Calculated properties

[r2SCAN meta-GGA] Zr4GaSi [P4/mcc], (101) surface, 8.3 Å film: γ_surf = 1.94 J/m2
[optB88-vdW] Hf2Zn2Ga [Cmmm], (110) surface, 8.0 Å film: vacuum work function = 3.97 eV
[r2SCAN meta-GGA] Cr5Al [P4/mmm], (101) surface, 10.9 Å thick film (remark: doubtful): DOS within ~0.2 eV of E_F = 0.435 states/eV per atom, spin polarization ratio near the Fermi energy = -2.12 %, maximum atom-resolved spin moment = 3.747 μ_B
[r2SCAN meta-GGA] layered perovskite distrontium ruthenate, P atom occupying a Ru lattice site, 1-in-5 replacement (remark: doubtful: the average over energy may be far from the value at the Fermi level itself, and can even change the other way): DOS within ~0.4 eV of E_F = 0.361 states/eV per atom
[HSE03] Co2PtTe6 [P-31m], (11-20) surface, 10.0 Å film: computed band gap E_g = 0.00 eV
[r2SCAN meta-GGA] palladium silicide (Pd2Si) [Fm-3m], (111) surface, 13.1 Å thick film: γ_surf = 1.01 J/m2
[GGA-PBEsol] Ti3MoN2 [C2/m]: DOS within ~0.4 eV of E_F = 0.619 states/eV per atom, G_VRH = 92.96 GPa, isotropic Young's modulus in the Voigt–Reuss–Hill (VRH) scheme = 242.9 GPa, ν_VRH = 0.307, longitudinal wave velocity of the polycrystalline aggregate = 7.386 km s⁻¹, isotropic aggregate V_S = 3.900 km s⁻¹
[r2SCAN meta-GGA] wurtzite-kesterite copper zinc silicon sulfide, Br atom occupying a S lattice site (site 2 of 4), 1-in-16 replacement: total spin magnetic moment of the cell = 1 μ_B, maximum atom-resolved spin moment = 0.275 μ_B
[HSE06 hybrid DFT] MnFe2Ge [F-43m] (remark: doubtful: it includes the strain energy of another functional's geometry): E_form = 0.19 eV atom⁻¹
[MACE-MPA-0 (machine-learned potential)] Ti3Ir2NiGa3 [P-62m]: G_VRH = 64.69 GPa, isotropic Young's modulus in the Voigt–Reuss–Hill (VRH) scheme = 169.1 GPa, stiffness matrix element C11 = 241.0 GPa, stiffness matrix element C12 = 115.6 GPa, stiffness matrix element C13 = 107.3 GPa, stiffness matrix element C33 = 186.3 GPa
[r2SCAN meta-GGA] MnIr3 [P-6m2], Mo atom occupying a Mn lattice site, 1-in-9 replacement: a-axis lattice constant = 2.698 angstrom, c = 8.558 angstrom, mean dopant-site bond length (CN = 12) = 2.651 angstrom, relative change in volume per atom = 0.966 %
[r2SCAN+SOC] NbCuSn [Pnma] (remark: doubtful: it includes the strain energy of another functional's geometry): E_form = -0.05 eV atom⁻¹
[r2SCAN meta-GGA] ordered GaP0.25As0.5Sb0.25 [Amm2], neutral Sb vacancy, pure-element reservoirs, 32-atom supercell: energy of formation = 2.38 eV
[HSE06 hybrid DFT] La2NiCuGe2 [P-6m2], Lu atom occupying a La lattice site, 1-in-8 replacement: energy of substitution = 0.29 eV
[r2SCAN meta-GGA] MgRh3B [C2]: DOS within ~0.4 eV of E_F = 0.626 states/eV per atom
[r2SCAN meta-GGA] HfFe5B2 [Immm], Mn atom occupying a Fe lattice site (9-fold site), 1-in-15 replacement: a-axis lattice constant = 3.191 angstrom, unit cell dimension b = 6.570 angstrom, c = 8.435 angstrom, mean dopant-site bond length (CN = 9) = 2.366 angstrom, relative change in volume per atom = 0.094 %
[rev-vdW-DF2] Mg2Ru2Sn [P4/mbm], (100) surface, 6.6 Å thick film: DOS within ~0.2 eV of E_F = 1.000 states/eV per atom
[r2SCAN+D3(BJ)-ATM] Ta5Rh [P4/mmm], (110) surface, 4.6 Å thick film: computed band gap E_g = 0.00 eV
[r2SCAN meta-GGA] Zr2AgZn6 [P6/mmm], (10-10) surface, 13.1 Å thick film: mean nearest-neighbour distance = 2.641 angstrom, height difference between the highest and lowest nuclei in the film = 11.07 angstrom, shortest nearest-neighbor distance = 2.497 angstrom
[HISS] ordered Hg0.2Zn0.8Se0.4Te0.6 [R3m], (11-20) surface, 4.2 Å thick film: VBM depth below vacuum = 6.26 eV
[PET-OMAD-S (machine-learned potential)] WPt3 [Pmmn]: E_form = -0.30 eV atom⁻¹
[r2SCAN+SOC] MgYAg2 [P4/mmm]: DOS within ~0.4 eV of E_F = 0.544 states/eV per atom
[r2SCAN meta-GGA] Y4N2STe2 [C2/m]: E_form = -2.00 eV atom⁻¹
[HSE06 hybrid DFT] NbAu [Cmme], (100) surface, 5.4 Å film: vacuum work function = 4.17 eV
[r2SCAN meta-GGA] K2HOBr [P21/m]: E_form = -1.69 eV atom⁻¹
[SevenNet-0 (machine-learned potential)] rubidium hexaiodopalladate (Rb2PdI6) [I4/m] (remark: doubtful): average volume per atom = 41.7 Å^3/atom; vs experiment: Rb2PdI6 (Fm-3m): volume 38.87 Å³/atom (diffraction)
[DFT-LDA] CdHgOSe [Pca21], (100) surface, 16.7 Å thick film (remark: doubtful: it includes the strain energy of another functional's geometry): γ_surf = 0.50 J/m2
[BLYP] modified-fluorite ruthenium(IV) oxide: DOS within ~0.4 eV of E_F = 0.553 states/eV per atom
[GGA-PBEsol] CaAuBi2 [P4/nmm] (remark: without LO-TO splitting): highest optical phonon frequency at Γ = 171 cm^-1
[HSE12] ScSeS [P-1]: computed band gap E_g = 2.36 eV
[GGA-PBEsol] SrCaAgBi [F-43m]: computed E_LUMO − E_HOMO = 0.103 eV
[GGA-PBEsol] In5NAs3Sb [R3m]: DOS within ~0.2 eV of E_F = 0.101 states/eV per atom, G_VRH = 21.46 GPa, isotropic Young's modulus in the Voigt–Reuss–Hill (VRH) scheme = 57.19 GPa, stiffness matrix element C11 = 83.71 GPa, stiffness matrix element C12 = 43.29 GPa, stiffness matrix element C13 = 37.17 GPa